Crystal, Symmetry, System, experimental value, Theory, Result
zinc-blende HgSe, F-43m, -, volume = 28.07 Å³/atom (diffraction), GGA-PBEsol, volume 29.0 Å³/atom
AgLaSb₂, P4/nmm, under an applied pressure of 8 GPa, "AgLaSb2 (P4/nmm) at ambient pressure: bulk modulus = 74 GPa (powder, synchrotron XRD in a diamond anvil cell)", PET-OMAD-S (machine-learned potential), B0 96 GPa
LiC, Immm, +1.6% biaxial strain in the (001) plane, -, LDA, strain energy per atom 1.692 meV atom⁻¹; mean in-plane stress σ∥ (positive = tensile) 2.124 GPa
magnesium germanium nitride (MgGeN₂), R3̄m, -, -, r²SCAN, electron effective mass 0.40 m_0